ilmenite LN, uniaxial strain ε = +2.25% along [1-100]; GGA-PBEsol; V/N: 11.1 Å³ per atom [measured: unstrained LiNbO3 (R-3): volume 11.26 Å³/atom (diffraction)]
Ge4SeTe3 (Pm); r2SCAN+rVV10; V/N: 26.4 Å³ per atom
perovskite magnesium metagermanate; rev-vdW-DF2; V/N: 9.4 Å³ per atom [measured: MgGeO3 (C2/c): volume 10.88 Å³/atom (293 K, diffraction)]
NiCrF6 (R-3); r2SCAN+rVV10; V/N: 11.0 Å³ per atom
Ta3CoNi2Si3 (P3m1); r2SCAN meta-GGA; V/N: 15.1 Å³ per atom
cadmium dolomite (CdMgC2O6), uniaxial strain ε = -4.5% along [11-20]; r2SCAN meta-GGA; V/N: 10.2 Å³ per atom [measured: unstrained CdMgC2O6 (R-3): volume 10.30 Å³/atom (diffraction)]
Al5InSbAs5 (P3m1); PET-OMAD-S (machine-learned potential); V/N: 24.7 Å³ per atom
InSH (Pm); rev-vdW-DF2; V/N: 22.8 Å³ per atom
RuMg2H6 (Fm-3m), uniaxial strain ε = +1% along [111]; MACE-MPA-0 (machine-learned potential); V/N: 8.2 Å³ per atom
Ru3MoSi2 (P4/mmm); SevenNet-l3i5 (machine-learned potential); V/N: 13.5 Å³ per atom
CuIr3Hf2Si4 (P-4m2); GGA-PBEsol; V/N: 15.1 Å³ per atom
copper(I) tetracyanoborate (P-43m), biaxial ε_∥ = -2%, (110) plane; TM; V/N: 15.6 Å³ per atom
C4H6N2S2Sn (Pmmn), at 3 GPa; r2SCAN+rVV10+SOC; V/N: 11.7 Å³ per atom [measured: C4H6N2S2Sn (Pmmn) at ambient pressure: volume 13.92 Å³/atom (174 K, diffraction)]
W4S4Te3Se (Cm), uniaxial strain ε = -2.4% along [010]; rev-vdW-DF2; V/N: 20.6 Å³ per atom
SnCdZn2Co2 (Amm2); GGA-PBEsol; V/N: 16.5 Å³ per atom
CaCd5Se6 (C2/m); PET-OMat-S (machine-learned potential); V/N: 24.3 Å³ per atom
Ga2Al2STe5 (Cm); GGA-PBEsol; V/N: 29.3 Å³ per atom
Ag2SiO3 (P212121), +1.5% biaxial strain in the (001) plane; GGA-PBEsol; V/N: 13.2 Å³ per atom [measured: unstrained Ag2SiO3 (P212121): volume 13.35 Å³/atom (diffraction)]
HgTeSe2 (C2/m); r2SCAN+D3(BJ); V/N: 27.5 Å³ per atom
Ba3SrNi2Sb2O12 (P-4m2); CHGNet 0.3.0 (machine-learned potential); V/N: 13.8 Å³ per atom
Cu2SrGeSb2 (P-3m1), biaxial ε_∥ = +1%, (0001) plane; r2SCAN+SOC; V/N: 22.9 Å³ per atom
CdMgGe (F-43m); MS0; V/N: 22.0 Å³ per atom
Al7Cu6Co (P2/m), biaxial ε_∥ = -0.75%, (001) plane; HSE06 hybrid DFT; V/N: 12.8 Å³ per atom
AlFe4VSi2 (R3m); CHGNet 0.3.0 (machine-learned potential); V/N: 11.1 Å³ per atom
CuRhTi6 (I4/mmm); PET-MAD-S 1.6 (machine-learned potential); V/N: 15.8 Å³ per atom
ZnNa2Br4 (Cmmm), biaxial ε_∥ = +2%, (001) plane; HSE06 hybrid DFT; V/N: 29.5 Å³ per atom [measured: unstrained ZnNa2Br4 (Pnma): volume 29.81 Å³/atom (diffraction)]
Sn4HfSe10 (P-3m1), biaxial ε_∥ = +1%, (0001) plane; r2SCAN+D3(BJ); V/N: 26.4 Å³ per atom
LiNiMg2 (Fm-3m); MACE-MPA-0 (machine-learned potential); V/N: 16.1 Å³ per atom
CrPt3Te8 (C2/m); rev-vdW-DF2; V/N: 25.4 Å³ per atom
Ba2MgMoO6 (Fm-3m); GGA-PBEsol; V/N: 13.1 Å³ per atom
LaCaN (P4/nmm); SevenNet-0 (machine-learned potential) (remark: doubtful: it relaxed to a cell whose proportions differ from the given one's by over 8%); V/N: 30.7 Å³ per atom
HgSn4Se5 (I4/m); GGA-PBEsol; V/N: 25.6 Å³ per atom